Computed values

PBE gives Hf2ZrNbN4 [P2/m] a shortest bond length from Hf to its first coordination sphere of 2.226 angstrom and a longest Hf bond length in the first coordination shell of 2.233 angstrom.
PET-OMat-S (machine-learned potential) predicts that MnRuCo2Ge2 [P-3m1] (remark: without LO-TO splitting) has an ω_max(Γ) of 258 cm^-1.
r2SCAN gives KBiTe2 [R-3m] (biaxially strained by +1.6% in the (0001) plane) a strain energy of 3.082 meV/atom and a half-trace of the in-plane stress tensor (compression negative) of 0.812 GPa.
In experiments on PbBr2 (Pnma), the volume is 30.32 Å³/atom (diffraction). rVV10 predicts that plumbous bromide [P63mc] has a volume of 35.5 Å3/atom.
B3LYP gives B4PN3 [P-43m] a theoretical lowest direct bandgap of 3.493 eV.
PBE+D3(BJ) predicts that HfZrS3Se [P3m1] (biaxially strained by +3.6% in the (0001) plane) has a strain energy of 26.11 meV/atom and a half-trace of the in-plane stress tensor (compression negative) of 4.986 GPa.
SevenNet-l3i5+D3(BJ) (machine-learned potential) gives In2Ga3N5 [R3m] a Voigt–Reuss–Hill shear modulus of 66.08 GPa, a modulus of elasticity (Hill average) of 173.4 GPa, a second-order elastic constant C11 of 263.0 GPa, a second-order elastic constant C12 of 105.8 GPa, a second-order elastic constant C13 of 84.83 GPa and a second-order elastic constant C33 of 305.7 GPa.
HSE06 predicts that GeSi2 [P3m1] has a theoretical band gap of 0.97 eV.
WC gives Mg5Hg3S4Se4 [R3m] (biaxially strained by -1.5% in the (0001) plane) (remark: doubtful: the gap is so narrow that the bands may be crossed or inverted) a theoretical band gap of 0.06 eV.
PBE gives CsAuSe [Cmcm] (biaxially strained by +2.25% in the (001) plane) (remark: without LO-TO splitting) an ω_max(Γ) of 224 cm^-1.
LDA predicts that MgSiN2 [R3m] (+3% biaxial strain in the (0001) plane) has a strain energy of 22.47 meV/atom and a half-trace of the in-plane stress tensor (compression negative) of 10.63 GPa.
r²SCAN+rVV10 gives Hf2CN [C2/m] (atomic ordering with R-3m symmetry) a density of states N(E) averaged over approximately E_F ± 0.4 eV of 0.216 states/eV per atom.
Experimentally, unstrained LiMgN (alloy, Fm-3m) has a band gap of 3.2 eV (photoacoustic spectroscopy). PBE0@PBE predicts that orthorhombic lithium magnesium nitride ((100) biaxial strain, ε_∥ = -4.5%, ε_⊥ = 0) has a theoretical lowest direct bandgap of 4.087 eV.
rigid-ion Morse (force field) gives SnSiO4 [I-4m2] a volume of 11.1 Å3/atom.
In the lab, BaZrO3 (Pm-3m) shows a band gap of 4.93 eV (powder, diffuse reflectance). HSE06 gives cubic perovskite barium zirconium oxide a theoretical band gap of 4.62 eV.
LDA gives AgTe2Se [I4/mmm] a mean Fermi speed of 7.917 10⁵ m/s.